Simulation summary

When BaOs$_3$ReSi$_4$ (#11) is calculated with r2SCAN, the total magnetic moment per atom is 0.00 μB per atom. When BeSiY (#194) (gap: HSE06, wavelength: 365, period: 100, width: 30, height: 150) is calculated with PBEsol, with independent particles, the film refractive index at 365 nm is 2.79 and the imaginary refractive index k of the film at 365 nm is 1.76. We ran r2SCAN on AuCs$_7$ORb$_2$ (#63) (remark: the magnetic order is undecided) and found that its total magnetic moment per atom is 0.00 μB per atom. We ran Boltzmann transport at a constant relaxation time (r2SCAN's bands fitted to HSE06's, with spin-orbit coupling) on Ag$_2$GeTe$_3$ (#9) and found that its inertial (conductivity) effective mass at 300 K with 10²⁰ holes/cm³ is 0.56 mₑ, its p-type Seebeck coefficient S (CRTA, p = 10²⁰ cm⁻³, T = 300 K) is 100 μV K⁻¹, its thermoelectric power factor (PF) anisotropy ratio, best/worst axis, with electron doping optimized for the best axis (T = 300 K) is 1.5, its best-to-worst-axis S²σ ratio at 300 K, at the hole concentration that maximizes the best-axis S²σ is 2.2, its N$_v$*K* for electrons (n = 10²⁰ cm⁻³, T = 300 K) is 1.7 and its complexity factor N$_v$*K* at a hole doping level of 10²⁰ cm⁻³ and T = 300 K is 1.6. We ran r2SCAN+U on CrMgO$_7$P$_2$ (#2) and found that its calculated density is 3.42 g/cm3 and its E$_{compound}$ − E$_{competing}$ phases is 11 meV per atom. When V5CN4 (P-6m2) is calculated with r2SCAN, the calculated density is 6.22 g/cm3, the E$_{compound}$ − E$_{competing}$ phases is 89 meV per atom, the atomization energy per atom is 6.13 eV/atom and the N(E$_F$) is 0.32 per eV per atom. When rocksalt AgF is calculated with HSEsol, the total magnetic moment per atom is 0.00 μB per atom. When AlZn (#194) is calculated with r2SCAN, for the best-conducting or the mean polarisation, the energy ħω_pl of the lowest plasma resonance (highest-conductivity or mean polarisation) is 14.30 eV. When AgO$_4$Re (#88) is calculated with r2SCAN+rVV10, the calculated density is 7.36 g/cm3, the E$_{compound}$ − E$_{competing}$ phases is -151 meV per atom and the atomization energy per atom is 5.19 eV/atom. Measurements on it find a density of 7.05 g/cm³ (298 K). When rutile O$_2$V (#136) (double counting: following, bands: r2scan, kelvin: 600) is calculated with r2SCAN+DMFT at 600 K, paramagnetic, with an assumed rate for phonons, the paramagnetic-state electrical resistivity at 600 K from dynamical mean-field theory is 116 μΩ-cm. When Rb2AgAlSb2 (Ibam) is calculated with r2SCAN+rVV10, the atomic volume is 34.3 Å³ per atom. We ran r2SCAN on Cs$_3$KO$_4$Sn (#2) and found that its enthalpy of formation is -1.59 eV/atom. When CdCuGaHg$_2$Te$_5$ (#20) is calculated with r2SCAN+rVV10, the calculated band gap is 0.26 eV. We ran vdW-DF-cx on Al$_2$GaZn$_2$ (#139) and found that its enthalpy of formation is 0.03 eV/atom. We ran DD-r2SCANH with spin-orbit coupling on AlAs$_4$GeIn$_3$Si (#8) and found that its calculated band gap is 1.08 eV. When Al$_2$AsLiSe$_2$ (#119) is calculated with r2SCAN+rVV10, the shear modulus G is 25 GPa and the Young's modulus is 65 GPa. When Sc2PS (P4/mmm) is calculated with r2SCAN, the atomic volume is 18.2 Å³ per atom. We ran r2SCAN on HoCo2NiB2 (Cmmm) (remark: 4f moments left out) and found that its highest magnetic moment on any atom is 0.66 μB, its magnetization is 0.00 T, its magnitude of the spin polarization at the Fermi level is 0.00 % and its energetic preference for ferromagnetism over the lowest-lying alternative ordering is -8 meV per magnetic atom. When AsIn$_2$LiS$_2$(101) (#119) is calculated with r2SCAN, the surface energy per unit area is 0.62 J m-2. When CTa$_2$ (#58) is calculated with r2SCAN, the shear modulus G is 152 GPa and the Young's modulus is 384 GPa. We ran r2SCAN on Ba$_3$S$_8$V$_2$ (#220) and found that its enthalpy of formation is -1.69 eV/atom. We ran an optimally tuned hybrid (PBE-based, with a spin-orbit correction) on orthorhombic-I O$_2$Zr (#61) and found that its excess of the minimum direct energy gap over E$_g$ as predicted by the optimally tuned hybrid is 0.14 eV. We ran r2SCAN on RbAsP2O7 (C2) and found that its bulk modulus K is 34 GPa. When Ag2GeTeSe2 (Cmc21) (temperature: 600, bands: hse06, carriers: holes, doping: 19) is calculated with AMSET without the carriers' screening of phonons (r2SCAN's bands fitted to HSE06's, with spin-orbit coupling), the p-type carrier mobility at 600 K computed with AMSET is 35 cm²/(V s), the AMSET-calculated p-type mobility at 600 K along the axis with the second-highest mobility is 26 cm²/(V s), the relative contribution of polar optical phonons to hole scattering in the pure crystal at 600 K is 91 %, the inverse hole lifetime due to polar phonons in the impurity-free crystal at 600 K is 80.0 per ps, the AMSET-calculated mobility at 600 K for a hole concentration of 10¹⁹ cm⁻³ is 27 cm²/(V s) and the hole conductivity σ$_p$ from AMSET (10¹⁹ holes/cm³, 600 K) is 44 S/cm. When FOY (#85) is calculated with r2SCAN, the bulk modulus K is 116 GPa. We ran r2SCAN on BMo(310) (#11) and found that its work function Φ is 4.77 eV. When COsSb$_2$Th$_4$(10$\bar{1}$2) (#164) is calculated with r2SCAN, the surface energy per unit area is 0.95 J m-2. We ran PBEsol on the (221) surface of Li4Mg4Pt3AuIn4 (P-43m) and found that its surface energy per unit area is 1.09 J m-2. We ran r2SCAN+rVV10 on CaHf3S6 (I41/amd) and found that its calculated density is 5.88 g/cm3, its E$_{compound}$ − E$_{competing}$ phases is 54 meV per atom, its atomization energy per atom is 5.96 eV/atom and its N(E$_F$) is 0.39 per eV per atom. We ran HSE06 on ReSSe (#2) and found that its calculated band gap is 1.02 eV. Experiment gives ReSSe (alloy, P-1) an optical gap of 1.39 eV (exciton peak in optical absorption). We ran r2SCAN+U, with HSE06's ε∞ on Bi$_3$FeMo$_2$O$_{12}$ (#15) and found that its low-frequency dielectric constant is 26.3. When O$_{19}$Ta$_7$Y (#6) is calculated with HSE06, the calculated E$_g$^dir is 4.51 eV, the calculated density is 7.67 g/cm3 and the E$_{compound}$ − E$_{competing}$ phases is 10 meV per atom.